Simulation summary

| compound | space group | system | functional | atomic volume [Å^3/atom] | experiment |
|---|---|---|---|---|---|
| MgZnTeSe | #160 | - | HSE06+D3 | 27 | - |
| CrTaO4 | #109 | - | r²SCAN+U | 11 | - |
| Fe8RuSe15 | #146 | - | DFT (r2SCAN) | 16 | - |
| double perovskite Ba2CaTeO6 | - | - | r²SCAN+rVV10 | 15 | - |
| Zn3As2 | #137 | - | r²SCAN+rVV10 | 20 | volume 20.33 Å³/atom (diffraction) |
| CaBe2Ge2-type LaNi2As2 | - | - | DFT (r2SCAN) | 17 | - |
| Ho8Cu9Pb7 | Fmm2 | no spin | DFT (r2SCAN) | 22 | - |
| Th3Pd4 | #148 | - | r²SCAN+rVV10 | 22 | - |
| LiCo3Ga4 | Pmmm | - | DFT (r2SCAN) | 12 | - |
| ZrBeSi | #194 | - | DFT (PBEsol) | 14 | - |
| Sr3Zr2O7 | #139 | - | hybrid DFT (HSE06) | 15 | - |
| TmCu4Ge2 | #136 | - | DFT (r2SCAN) | 15 | - |